rock-salt BaSe [No. 225], at 0.5 GPa by GW (G0W0@LDA) → calculated band gap 2.9 eV [measured: BaSe (Fm-3m) at ambient pressure: band gap = 3.7 eV]
Ga2PAs [P3m1], P3m1 order with 17% unlike pairs by r2SCAN+D3(BJ) → calculated band gap 1.4 eV [measured: GaP0.5As0.5 (alloy, F-43m): band gap = 2.05 eV]
4H-CSi, +0.8% biaxial strain in the (11-20) plane by HSE06 → calculated band gap 3.1 eV [measured: unstrained CSi (4H, P63mc): band gap = 3.26 eV (300 K)]
ordered W0.5Mo0.5Se2 [No. 187], +4.5% biaxial strain in the (0001) plane by HSE06 → calculated band gap 0.8 eV [measured: W0.5Mo0.5Se2 (monolayer, P63/mmc): optical gap = 1.57 eV (monolayer, 300 K, photoluminescence)]
BiCuSe2 [No. 166] by HSEsol → calculated band gap 0.5 eV
MgHgZnS3 [P3m1], -2.4% biaxial strain in the (0001) plane by GW (G0W0@PBE) → calculated band gap 1.6 eV
La2YLuO6 [Pm] by HSE03 → calculated band gap 5.2 eV
hexagonal S2W by GW (G0W0@PBE) → calculated band gap 1.5 eV [measured: band gap = 1.49 eV (scanning tunnelling spectroscopy)]
zircon-type AsO4Y by LDA → calculated band gap 3.6 eV
GeO8Si2Zr [No. 5], C2 order with 100% unlike pairs by HSE06@PBE → calculated band gap 6.4 eV
MgSe2Sr [No. 166], +1.5% biaxial strain in the (0001) plane by PBEsol+D3 → calculated band gap 2.2 eV
F4KY [No. 166] by r2SCAN → calculated band gap 7.8 eV